- ilmenite-type ZnSnO3 in R-3, Be substituting for Zn, 1 in 8: r²SCAN lattice constant a 5.271 Å, lattice constant c 14.14 Å, mean distance from the doped site to its 6 nearest neighbours 2.279 Å, change in volume per atom -0.492 %
- GdIr2Si2 in I4/mmm, (100) surface, 8.1 Å film: PBEsol (remark: not the ground state) calculated band gap 0.00 eV
- Ti2TaB6 in P6/mmm, P substituting for B, 1 in 18: BEEF-vdW (remark: doubtful: it includes the strain energy of another functional's geometry) substitution energy 3.30 eV
- HfV₃Ga₂N₂ in P3m1, #156, neutral missing Ga atom (Va_Ga) (next to 6 Ga, 3 Hf and 3 V), 32-atom cell, chemical potentials of the pure elements: PET-OMat-S (machine-learned potential) defect formation energy 2.47 eV
- orthorhombic TlO4Cl in Pnma, (001) surface, 11.2 Å film: HSE06 calculated band gap 6.29 eV
- HfZrS2Te2 in Cm, sheet, 2 layers: LDA calculated band gap 0.00 eV
- (112̄0)-oriented TiTaW surface in P3m1, #156, 4.5 Å thick layer: r²SCAN mean distance to the nearest neighbour 2.564 Å, distance between the film's outermost nuclei 2.174 Å, shortest distance between two atoms 2.560 Å
- Sr₂GeAsSb in P1̄, #2, substitutional Ga impurity at the Ge site (GaGe), sublattice concentration 1/6: PBEsol substitution energy -0.25 eV
- BiInS3 in Pnma: GW (G₀W₀@r2SCAN) calculated smallest direct gap 2.571 eV [measured: BiInS3 (Pnma): band gap 1.3 eV (film, 500 nm, optical absorption)]
- Cu₃AgGe₄P₄S₄ in R3m, #160: PET-MAD-S 1.6 (machine-learned potential) shear modulus (Hill average) 32.28 GPa, Young's modulus (Hill average) 84.59 GPa, elastic constant C11 115.7 GPa, elastic constant C12 49.02 GPa, elastic constant C13 49.02 GPa, elastic constant C33 147.5 GPa
- Ag₂ZnSiO₄ in Pc, #7, substitutional Ni impurity at the Si site (NiSi), sublattice concentration 1/4: PBEsol calculated gap between filled and empty levels 0.000 eV
- ZrTa₂Si₂ in P4/mbm, #127, substitutional Ti impurity at the Zr site (TiZr), sublattice concentration 1/6: MACE-MPA-0 (machine-learned potential) substitution energy -0.03 eV
- CoNi3Cu2 in Pmn21: HSE03 density of states within about 0.4 eV of the Fermi level 0.339 states/eV per atom, spin polarisation near the Fermi level -27.06 %, largest spin moment on one atom 2.156 μB
- Mg₂Al₂S₂Se₃ in P3̄m1, #164: PET-OMat-S+D3(BJ) (machine-learned potential) (remark: without LO-TO splitting) top optical phonon 583 cm⁻¹
- (1 0 0)-oriented Mg₂TaN₃ surface in Cmc2₁, #36, 15.2 Å thick layer: HSE06 calculated smallest direct gap 4.062 eV
- Nb₃V₂C₂N₃ in P3m1, #156, substitutional Ta impurity at the Nb site (Ta_Nb) (site 1 of 3), sublattice concentration 1/12: r2SCAN+SOC density of states within about 0.4 eV of the Fermi level 0.505 states/eV per atom
- (1 0 0)-oriented KAg₂PSe₄ surface in I4̄2m, #121, 3.4 Å thick layer: HSE06 surface energy 0.14 J/m²
- La2AsSe in P4/mmm, neutral As vacancy, 32-atom cell: LDA (remark: doubtful: the average over energy may be far from the value at the Fermi level itself, and can even change the other way) density of states within about 0.4 eV of the Fermi level 0.454 states/eV per atom
- Cs4Cu3AgO4 in Fmm2: r²SCAN bulk modulus 27 GPa
- AgAu₂Sn in Cmc2₁, #36: PET-OMat-S (machine-learned potential) (remark: doubtful: the cell and its end members may not have kept one structure) energy of mixing from Au3Sn and Ag3Sn in the Cmcm structure -10.48 meV/atom
- Sc₅Bi₃SbTe in Cm, #8: r²SCAN density 6.891 g/cm³, mean distance to the nearest neighbour 2.953 Å, lattice constant a 13.34 Å, lattice constant b 5.966 Å, lattice constant c 9.430 Å, β of the conventional cell 135.0 °
- TlGe3SbTe5 in Cm: TASK calculated widest gap near the Fermi level 0.891 eV, calculated gap between filled and empty levels 0.891 eV
- La6InPbGe in P-6: r2SCAN+SOC calculated band gap 0.00 eV
- CuInTe₂ (copper indium ditelluride) in R3m, #160, neutral missing Te atom (VTe) (next to 3 Cu and 1 In), 28-atom cell, chemical potentials of the pure elements: HSE06 (remark: doubtful: it includes the strain energy of another functional's geometry) defect formation energy 1.18 eV